formula; space group; system; theory; remark; result; experiment
V₆In₂N; Fm3̄m, cubic; -; DFT (PBEsol); without LO-TO splitting; highest zone-center phonon frequency 557 cm⁻¹; -
Ca2BiSb2; Immm; -2.4% biaxial strain in the (100) plane; DFT (r2SCAN); without LO-TO splitting; highest zone-center phonon frequency 196 cm⁻¹; -
Ba₂Y₂LiAg₃; I4mm, tetragonal; -; WC; -; theoretical band gap 0.00 eV; -
IrPt₅Ni₃; P31m, trigonal; -; DFT (PBEsol); -; lowest optical phonon at the zone centre (negative if imaginary) 68.70 cm⁻¹; -
CdHg5S4Se2; P1; -; rVV10; -; "density 7.570 g/cm³; mean distance to the nearest neighbour 2.470 Å; lattice constant a 4.202 Å; lattice constant b 7.483 Å; lattice constant c 10.48 Å; mean distance from Hg to its 2 nearest neighbours 2.486 Å"; -
HfPbGe2O8; Cmm2; -; DFT (PBEsol); -; theoretical smallest direct gap 0.806 eV; -
GdKO₂; R3̄m, rhombohedral; -; DFT (r2SCAN); -; volume 19.6 Å³ per atom; -
ScZnAsO; P4/nmm; -; DFT (r2SCAN); -; volume 15.5 Å³ per atom; -
Ba3Cu2AgO6; C2/m; -; DFT (r2SCAN); -; "density of states within about 0.4 eV of the Fermi level 0.180 states/eV per atom; highest zone-centre vibration of the computed cell 473.1 cm⁻¹; energy of mixing from BaCuO2 and BaAgO2 in the P4/mmm structure -13.55 meV/atom"; -
ordered AgInSe₀.₅S₁.₅; C2, monoclinic; biaxial ε_∥ = +0.5%, (001) plane; hybrid DFT (HSE06); without LO-TO splitting; highest zone-center phonon frequency 321 cm⁻¹; -
ordered Hg₀.₂Cd₀.₈Se₀.₂Te₀.₈; R3m, rhombohedral; (0001)-plane biaxial strain: +1.5%, cell clamped out of plane; Stillinger-Weber (force field); -; lowest optical phonon at the zone centre (negative if imaginary) 28.17 cm⁻¹; -
ordered PbSi₁.₅Ge₀.₅C₂; I4̄m2, tetragonal; -; DFT (PBEsol); -; lowest optical phonon at the zone centre (negative if imaginary) 65.59 cm⁻¹; -
BSiAsN₄; R3, rhombohedral; in the BSiPN₄ lattice; DFT (PBEsol); -; theoretical smallest direct gap 4.616 eV; -
Sr₃MgO; Pm3̄m, cubic; -; SevenNet-l3i5 (machine-learned potential); -; formation energy -1.10 eV per atom; -
AlPSSe₃; P1, triclinic; -; DFT-LDA; -; mean electron effective mass 0.70 electron masses; -
Ta₄Nb₄NiPd₃; I4mm, tetragonal; P = 3 GPa; DFT (r2SCAN); -; lowest optical phonon at the zone centre (negative if imaginary) 60.66 cm⁻¹; -
chalcopyrite AgAlS2; I-42d; -2% uniaxial strain along [001]; vdW-DF-C09; -; theoretical smallest direct gap 2.088 eV; AgAlS2 (I-42d): band gap 3.19 eV (the energy of the direct band-edge exciton, at 300 K, by thermoreflectance spectroscopy, on a single crystal)
Re4S4Te3Se; R3m; -0.5% biaxial strain in the (0001) plane; DFT (PBEsol); without LO-TO splitting; highest zone-center phonon frequency 455 cm⁻¹; -
CaMgCd₂O₄; Cmmm, orthorhombic; -; DFT (PBEsol); -; formation energy -1.97 eV per atom; -
ZrGeO₄ (zirconium orthogermanate); I4₁md, tetragonal; -; MS1; -; volume 11.3 Å³ per atom; ZrGeO4 (I41/a): volume 10.41 Å³/atom (diffraction)
Ba2CoGa; R3m; -; DFT-LDA; -; density of states within about 0.2 eV of the Fermi level 1.116 states/eV per atom; -
AcLuTe₃; Cmcm, orthorhombic; -; DFT (PBEsol); -; formation energy -1.46 eV per atom; -
MgPdNiIn; F4̄3m, cubic; -; hybrid DFT (HSE06); -; formation energy -0.53 eV per atom; -
Cd₂AsCl; I4̄2d, tetragonal; -; PET-OMAD-S (machine-learned potential); without LO-TO splitting; highest zone-center phonon frequency 246 cm⁻¹; -